We ran PET-OMat-S (machine-learned potential) on ordered Cu$_{2}$Si$_{0.5}$Ge$_{0.5}$Se$_{3}$ (Cm, monoclinic) and found that its G$_{H}$ is 25.42 GPa, its aggregate Young's modulus Y (VRH) is 67.05 GPa, its largest normal-mode wavenumber at the simulation cell's Brillouin-zone center is 390.9 cm⁻¹, its mixing enthalpy with respect to Imm2 Cu$_{2}$GeSe$_{3}$ and Imm2 Cu$_{2}$SiSe$_{3}$ is -2.518 meV atom⁻¹, its ν$_{H}$ is 0.319 and its longitudinal acoustic velocity (polycrystalline average) is 4.264 km/s.
We ran DFT (r2SCAN) on ScAl4N5 (I-4m2) (-0.75% uniaxial strain along [100]) (remark: without LO-TO splitting) and found that its top zone-centre optical mode is 845 cm⁻¹.
We ran HISS on Nb$_{2}$Ga (I4/mmm, tetragonal) and found that its D(E) averaged from about 0.2 eV below to about 0.2 eV above E$_{F}$ is 0.661 states/eV per atom and its mean carrier speed at the Fermi energy is 3.178 10⁵ m/s.
When AgSbS (C2/m) (at 3 GPa) is calculated with HISS, the volume per atom is 23 Å3/atom.
When AlN (Fm$\bar{3}$m, cubic) (under biaxial strain of +1% in the (001) plane) is calculated with hybrid DFT (HSE06), the calculated min. direct gap is 7.079 eV. Measurements on AlN (F-43m) find a smallest direct gap of 5.93 eV (film, spectroscopic ellipsometry).
We ran DFT (PBEsol) on LaPtZn$_{2}$ (R3m, rhombohedral) and found that its D(E) averaged from about 0.2 eV below to about 0.2 eV above E$_{F}$ is 0.604 states/eV per atom, its mean carrier speed at the Fermi energy is 4.628 10⁵ m/s, its G$_{H}$ is 26.43 GPa, its aggregate Young's modulus Y (VRH) is 71.91 GPa, its elastic tensor component C$_{11}$ is 143.0 GPa and its elastic tensor component C$_{12}$ is 90.62 GPa.
When NiCu$_{3}$In$_{2}$ (P$\bar{3}$m1, trigonal) is calculated with PET-OMat-S (machine-learned potential), the E$_{form}$ is 0.0 eV/atom.
We ran hybrid DFT (HSE06) on MgCd5Se4Te2 (P31m) (on the lattice of MgZn5Se4Te2) and found that its calculated min. direct gap is 1.997 eV.
When La$_{2}$InSn (P4/mmm, tetragonal) is calculated with hybrid DFT (HSE06), the min. optical phonon freq. at Γ (imag. as negative) is 70.06 cm⁻¹.
When Al$_{3}$N$_{2}$P (P3m1, trigonal) (+1.5% shear deformation between [0001] and [11$\bar{2}$0]) is calculated with SevenNet-0 (machine-learned potential) (remark: without LO-TO splitting), the top zone-centre optical mode is 719 cm⁻¹.
When PbO$_{2}$ (I4/m, tetragonal) ([110] axis strained uniaxially by -1.5%) is calculated with hybrid DFT (HSE06), the min. optical phonon freq. at Γ (imag. as negative) is 49.72 cm⁻¹.
We ran DFT (PBEsol) on MgCu$_{2}$In$_{2}$S$_{5}$ (Cm, monoclinic) (under biaxial strain of +3% in the (010) plane) and found that its volume per atom is 22 Å3/atom.
When Ca$_{2}$Ga$_{2}$Se$_{5}$ (P$\bar{3}$m1, trigonal) is calculated with r²SCAN+D3(BJ) (remark: without LO-TO splitting), the top zone-centre optical mode is 337 cm⁻¹.
When InGa$_{4}$PBi$_{4}$ (R3m, rhombohedral) is calculated with PET-OMat-S (machine-learned potential) (remark: without LO-TO splitting), the top zone-centre optical mode is 284 cm⁻¹.
We ran DFT (r2SCAN) on ordered Cd$_{0.8}$Zn$_{0.2}$S (I$\bar{4}$m2, tetragonal) and found that its volume per atom is 24 Å3/atom.
When Sr$_{2}$RuH$_{6}$ (Fm$\bar{3}$m, cubic) is calculated with DFT (r2SCAN), the static k value is 10.
We ran hybrid DFT (HSE06) on VTi2SiC4 (P3m1) and found that its E$_{form}$ is -0.2 eV/atom.
When Mg3ZnO4 (Pmm2) (at 16 GPa) is calculated with DFT (r2SCAN), the maximum distance from Mg to its first-shell neighbors is 2.049 angstrom and the (V − V$_{0}$)/V$_{0}$ is -8.675 %.
When Ni$_{4}$Au (C2/m, monoclinic) is calculated with DFT (PBEsol), the volume per atom is 12 Å3/atom.
We ran DFT (r2SCAN) on K$_{2}$YBiSeS$_{3}$ (Pm, monoclinic) and found that its avg. distance from S to its 6 NNs is 3.020 angstrom and its avg. distance from Se to its 6 NNs is 3.068 angstrom.
When TaWS$_{2}$Se$_{2}$ (P3m1, trigonal) (under biaxial strain of +3% in the (0001) plane) is calculated with r²SCAN+D3(BJ), the volume per atom is 21 Å3/atom.
We ran hybrid DFT (HSE06) on In2Al5P7 (I-4m2) and found that its calculated min. direct gap is 2.128 eV.
We ran DFT (PBEsol) on RhCoP (P4/nmm, tetragonal) and found that its bulk modulus B$_{0}$ is 261 GPa.
When hexagonal Sb2Te (P-3m1) (+2% biaxial strain in the (0001) plane) is calculated with rVV10, the volume per atom is 34 Å3/atom.